{"compound": "TiZr₂C₂", "space_group": "Immm", "system": "using the HfZr₂C₂ cell parameters", "method": "r2SCAN", "B0 [GPa]": 127}
{"compound": "BaZrO₃", "space_group": "I4/mcm", "method": "HSE06", "V/N [Å³ per atom]": 15, "measured": "BaZrO3 (Pm-3m): volume = 14.73 Å³/atom (diffraction)"}
{"compound": "ST12 Ge", "system": "(001) in-plane biaxial strain of -0.5%", "method": "HSE06", "calculated band gap [eV]": 1.0}
{"compound": "Ti₄GaAlN₂", "space_group": "P6̄m2", "method": "optPBE-vdW", "V/N [Å³ per atom]": 13}
{"compound": "LaNi₇O₁₂", "space_group": "Im3̄", "method": "PBEsol", "remark": "doubtful", "V/N [Å³ per atom]": 9}
{"compound": "Ba₃Ag₃Cd₂InGe₆", "space_group": "F222", "method": "PET-OMat-S (machine-learned potential)", "remark": "without LO-TO splitting", "highest Γ-point phonon frequency [cm⁻¹]": 194}
{"compound": "In₃Ga₃Sb₂As₄", "space_group": "P3m1", "method": "PET-MAD-S 1.6 (machine-learned potential)", "GH [GPa]": 27.28, "Young's modulus E in the Hill approximation [GPa]": 69.74, "elastic stiffness coefficient c11 [GPa]": 87.38, "elastic stiffness coefficient c12 [GPa]": 35.32, "elastic stiffness coefficient c13 [GPa]": 27.88, "elastic stiffness coefficient c33 [GPa]": 117.0}
{"compound": "Sc₂MoO₆", "space_group": "I4̄2m", "method": "PET-OMAD-S (machine-learned potential)", "elastic stiffness coefficient c44 [GPa]": 51.37, "VRH Poisson's ratio": 0.342, "speed of sound (longitudinal, polycrystalline) [km/s]": 7.192, "speed of sound (shear waves, polycrystal) [km/s]": 3.528, "elastic-constant Debye temperature TD [K]": 515.5}
{"compound": "VSnS₃Se", "space_group": "Ima2", "system": "(001) in-plane biaxial strain of +2%, no out-of-plane cell relaxation", "method": "PBEsol+DMFT", "max. long-lived d moment (PM state) [μ_B]": 0.811, "maximum instantaneous local moment of a d shell [μ_B]": 1.910, "quasiparticle mass enhancement": 1.682}
{"compound": "Ti₃S₄SeTe", "space_group": "P3m1", "method": "GFN1-xTB (tight binding)", "remark": "doubtful: it relaxed to a cell whose proportions differ from the given one's by over 8%", "V/N [Å³ per atom]": 18}
{"compound": "BeAg₂GeSe₄", "space_group": "C2", "method": "HSE06", "calculated band gap [eV]": 1.7}
{"compound": "Ag₅Al₄", "space_group": "Immm", "system": "(010) in-plane biaxial strain of -2.4%", "method": "PET-OMAD-S (machine-learned potential)", "V/N [Å³ per atom]": 16}
{"compound": "Fe₃Co₂Ni₇", "space_group": "C2", "method": "LDA", "net magnetic moment μ [Bohr magnetons per atom]": 1.2}
{"compound": "Mn2PtCu8", "space_group": "C2/m", "method": "LDA", "remark": "not the ground state", "calculated band gap [eV]": 0.0}
{"compound": "Ru₇Al", "space_group": "Fm3̄m", "method": "OFR2", "E_form [eV/atom]": 0.0}
{"compound": "RuPN", "space_group": "Pmn2₁", "system": "Pm-ordered", "method": "PBEsol", "calculated band gap [eV]": 0.0}